[SevenNet-0 (machine-learned potential)] orthorhombic InGa3As3Sb in Amm2, No. 38: formation energy = -0.3 eV per atom
[PET-OMat-S (machine-learned potential)] tetragonal ordered Hf0.125Zr0.875N in I4/mmm, No. 139, -1% uniaxial strain along [100]: E(ε) − E(0) = 1.705 meV/atom, uniaxial stress σ (positive in tension) = -4.649 GPa
[PBE0] CdCl2 in P42/nmc: computed minimum vertical band gap = 4.843 eV; vs experiment: CdCl2 (R-3m): band gap 6.4 eV (single crystal, near-normal-incidence reflectance)
[r²SCAN] tetragonal CsO2 in I4/mmm, -3.6% biaxial strain in the (001) plane, other dimensions held: wavenumber of the lowest-lying optical phonon at the Brillouin zone centre (negative if imaginary) = 162.5 cm⁻¹